Simulation summary

Crystal	Space group	System	experiment	Method	Volume [Å³ per atom]
rock-salt AgCl	No. 225	-	volume 21.33 Å³/atom (diffraction)	DFT (PBE)	22.4
NaBiSe2	R-3m	-	-	vdW-DF-cx	27.2
trigonal Te	-	-	volume 33.99 Å³/atom (diffraction)	PET-OMAD-S (machine-learned potential)	31.8
Sn2GeSiO8	No. 47	uniaxial strain ∥ [100]: +1.6%	-	DFT (PBE)	10.9
wurtzite ZnSe	P63mc	+3% biaxial strain in the (0001) plane	unstrained ZnSe (P63mc): volume 22.39 Å³/atom (diffraction)	DFT (PBE)	24.6
PdGa2	No. 140	-	-	DFT (PBE)	16.9
K3TiF7	No. 127	-	-	PET-MAD-S 1.6 (machine-learned potential)	15.7
SnSi2O6	No. 5	-	-	revTPSS	14.4
w-InN	-	(0001) plane strained biaxially by +1%	unstrained InN (P63mc): volume 15.39 Å³/atom (diffraction)	DFT (PBEsol)	15.6
ZrFe4Al8	No. 139	AFM, alternating (101) planes	-	DFT (PBEsol)	13.6
W3Ag	No. 10	-	-	PET-OMAD-S (machine-learned potential)	15.9
CdZnO2	No. 47	-	-	DFT-LDA	11.8
hexagonal WSi2	-	-	WSi2 (I4/mmm): volume 13.48 Å³/atom (diffraction)	MACE-MPA-0 (machine-learned potential)	13.4
hexagonal Gd2O3	-	uniaxial strain ∥ [1-100]: -1.5%	unstrained Gd2O3 (Ia-3): volume 15.70 Å³/atom (diffraction)	rigid-ion Morse (force field)	14.9
NbAs	No. 225	-	NbAs (I41md): volume 17.39 Å³/atom (diffraction)	DFT (PBE)	18.5
NbSSe	P-3m1	-	-	PBE+D3(BJ)	20.0
In4AsSb2P	Pm	-	-	DFT (PBE)	32.2
KBBF (KBe2BO3F2)	-	-	volume 11.78 Å³/atom (diffraction)	DFT (PBE)	12.4
MgCdS2	R3m	-1% biaxial strain in the (0001) plane	-	DFT (PBE)	24.2
Pb4SSe2Te	No. 12	uniaxial strain ∥ [010]: -1%	-	DFT (PBEsol)	28.8
InGaPAs	R3m	+1.5% biaxial strain in the (0001) plane	-	GFN1-xTB (tight binding)	24.9
InGaAlN3	No. 156	-	-	DFT (PBE)	12.8
Mg2SSe	No. 8	-	-	PET-OMat-S (machine-learned potential)	25.0
Hg2SSe	No. 156	uniaxial strain ∥ [0001]: +0.5%	-	DFT-LDA	26.5
C15 YIr2	Fd-3m	-0.5% biaxial strain in the (001) plane	unstrained YIr2 (Fd-3m): volume 17.58 Å³/atom (diffraction)	MACE-MPA-0 (machine-learned potential)	18.1
PtGe	No. 198	-	PtGe (Pnma): volume 16.08 Å³/atom (diffraction)	DFT (r2SCAN)	16.5
rock-salt ZrN	No. 225	-	volume 11.99 Å³/atom (diffraction)	DFT-LDA	11.5
CaSrTi2O6	Fm-3m	-	-	SevenNet-0 (machine-learned potential)	12.0
CuSb4AlTe8	C2/m	+1% uniaxial strain along [010]	-	rev-vdW-DF2	29.7
MgTi2O4	Fd-3m	-2.4% biaxial strain in the (001) plane	-	DFT (PBE)	10.9
SiGe	No. 119	at p = 2 GPa	-	GFN1-xTB (tight binding)	17.6
Ti6GaBSb	No. 174	at p = 12 GPa	-	DFT-LDA	14.1